First-principles data

With DFT-PBEsol, we obtain for a (10$\bar{1}$0)-oriented MgS surface in P6$_{3}$mc, hexagonal (film 10.3 angstroms in thickness) an IP of 5.95 eV.

Calculations on a (010)-oriented monoclinic ZrO$_{2}$ surface (film 10.5 angstroms in thickness) with HSE06@PBE yield a computed band gap E$_{g}$ of 3.52 eV. Experiment gives bulk ZrO2 (P21/c) a band gap of 5.5 eV.

With DFT (LDA), we obtain for ordered KPbP$_{0.5}$Sb$_{0.5}$ in P3m1, trigonal a computed band gap E$_{g}$ of 0.27 eV.

Calculations on a (10$\bar{1}$0)-oriented L11 NiCu surface (film 3.5 angstroms in thickness) with DFT (LDA) yield a ⟨d$_{NN}$⟩ of 2.353 Å, a slab thickness between the outermost nuclei of 2.442 Å and a minimum interatomic distance of 2.291 Å.

With PET-OMat-S (machine-learned potential), we obtain for a (001)-oriented Nb$_{4}$N$_{5}$ surface in I4/m, tetragonal (film 8.6 angstroms in thickness) a surface formation energy of 1.08 J/m^2.

With HSE06@PBE, we obtain for the (11-20) surface of Al2O3 in R-3 (9.6 Å film) a computed band gap E$_{g}$ of 5.38 eV. In experiments on bulk Al2O3 (phase not stated), the band gap is 8.8 eV (approximate).

Calculations on a thin (11$\bar{2}$0)-oriented layer of LiGaS$_{2}$ (thickness ≈ 8 Å, indices referred to the ordered cell, O substituted for the outermost S) with PBE0@PBE yield a computed minimum direct band gap of 4.164 eV.

With DFT-PBEsol, we obtain for chalcopyrite LiAlTe$_{2}$ a mean high-frequency relative permittivity of 6.302, a n$_{avg}$ (long-wavelength limit, mean over directions) of 2.510 and a birefringence Δn (n$_{e}$ − n$_{o}$) of 0.066.

Calculations on a freestanding sheet of PbSb$_{2}$Te$_{4}$ in R$\bar{3}$m, rhombohedral (1L nanosheet) with DFT-r2SCAN (remark: doubtful: it includes the strain energy of another functional's geometry) yield an E$_{form}$ of -0.22 eV per atom.

With DFT-PBEsol, we obtain for Zr$_{2}$Si in I4/mcm, tetragonal a DOS near E$_{F}$ (about ±0.2 eV) of 0.536 states/eV per atom.

With DFT-PBE, we obtain for a (100)-oriented MnP-type MoAs surface (film 9.1 angstroms in thickness) a ⟨d$_{NN}$⟩ of 2.550 Å, a slab thickness between the outermost nuclei of 8.173 Å and a minimum interatomic distance of 2.511 Å.

With DFT-PBEsol, we obtain for the (100) surface of TiGeSi in C2/c (10.6 Å film) a surface formation energy of 1.83 J/m^2.

Calculations on neutral Ti$_{i}$ in α-Ti$_{2}$O$_{3}$ (periodic cell with 40 atoms) with DFT-PBE (remark: doubtful) yield a DOS near E$_{F}$ (about ±0.4 eV) of 0.579 states/eV per atom.

Calculations on a freestanding sheet of BiSb$_{3}$Te$_{2}$Se$_{4}$ with DFT-PBEsol (remark: doubtful) yield an IP of 5.43 eV.

With PET-OMAD-S (machine-learned potential), we obtain for Te$_{3}$Se in Im$\bar{3}$m, cubic an E$_{form}$ of 0.02 eV per atom.

Calculations on a (100)-oriented Ru$_{3}$Co$_{4}$ surface in C2/m, monoclinic (film 12.4 angstroms in thickness) with DFT (LDA) yield a DOS near E$_{F}$ (about ±0.2 eV) of 1.611 states/eV per atom.

With DFT-PBEsol, we obtain for Rb$_{2}$TeSe$_{4}$ in C2/m, monoclinic (remark: doubtful) a mean high-frequency relative permittivity of 9.182 and a n$_{avg}$ (long-wavelength limit, mean over directions) of 3.030.

Calculations on neutral H$_{i}$ in SiO$_{2}$ in P1, triclinic (periodic cell with 24 atoms) with rVV10 yield a total spin magnetic moment of the cell of 1 Bohr magnetons and a highest spin magnetic moment among all atomic sites of 0.378 Bohr magnetons.

Calculations on the (010) surface of Ga3AsBi2 in Imm2 (6.5 Å film) with PBE+D4 (remark: doubtful) yield a DOS near E$_{F}$ (about ±0.2 eV) of 0.128 states/eV per atom.

Calculations on Sb$_{Ti}$ (next to 3 S and 3 Se) in ordered TiS$_{0.5}$Se$_{0.75}$Te$_{0.75}$ in P3m1, trigonal (dopant: Sb, 25%) with DFT-r2SCAN yield a DOS near E$_{F}$ (about ±0.4 eV) of 0.499 states/eV per atom.

Calculations on a (100)-oriented epsilon-Au$_{3}$In surface (film 9.4 angstroms in thickness) with DFT (LDA) yield a vacuum work function of 5.18 eV.

With DFT-r2SCAN, we obtain for a neutral Ba vacancy in BaPtSi3 in I4mm (25-atom cell, from the pure elements) an E$_{f}$ of 3.56 eV.

With PBE+D3(BJ), we obtain for a sheet of W2S3Se in Cm (2 layers) (remark: doubtful) an IP of 5.08 eV.

With PET-OMat-S (machine-learned potential), we obtain for neutral V$_{Pd}$ in PdSe$_{2}$ in Pa$\bar{3}$, cubic (Se-rich limit, 24-atom supercell) an E$_{f}$ of -0.07 eV.

Calculations on a freestanding sheet of 6H-CdI$_{2}$ in P3m1, trigonal (2L) with PBE+D3(BJ) yield a ⟨d$_{NN}$⟩ of 2.999 Å, an out-of-plane distance between the outermost atoms of 10.33 Å and an average interlayer spacing of 6.861 Å.

Calculations on a (11$\bar{2}$0)-oriented LiCl surface in P6$_{3}$mc, hexagonal (film 7.9 angstroms in thickness) with DFT-PBE yield a ⟨d$_{NN}$⟩ of 2.319 Å, a slab thickness between the outermost nuclei of 6.018 Å and a minimum interatomic distance of 2.292 Å.

Calculations on a (100)-oriented In$_{2}$GaAs$_{3}$ surface in Imm2, orthorhombic (film 6.4 angstroms in thickness) with DFT-PBE yield an E$_{vac}$ − E$_{CBM}$ of 4.43 eV.

With DFT (LDA), we obtain for a freestanding sheet of 2H-WTe$_{2}$ (4L) an IP of 4.83 eV.

Calculations on HfSnGeSiO$_{8}$ in Imm2, orthorhombic with MACE-MPA-0 (machine-learned potential) yield a polycrystalline shear modulus in the Voigt-Reuss-Hill approximation of 95.42 GPa, a modulus of elasticity (Hill average) of 246.1 GPa and an ω$_{max}$(Γ) of the simulation cell of 835.2 cm^-1.

Calculations on a (11$\bar{2}$0)-oriented Al$_{2}$NP surface in R$\bar{3}$m, rhombohedral (film 7.8 angstroms in thickness) with SevenNet-0 (machine-learned potential) yield a surface formation energy of 0.54 J/m^2.

Calculations on neutral Pt$_{S}$ in Pt$_{3}$S$_{2}$Se$_{4}$ in C2/m, monoclinic (relative to the pure elements, supercell of 27 atoms) with rev-vdW-DF2 yield an E$_{f}$ of 0.92 eV.

Calculations on TiNb$_{2}$MoN$_{4}$ in P3m1, trigonal with DFT-r2SCAN yield a cell length a of 2.907 Å and a length of lattice vector c of 11.33 Å.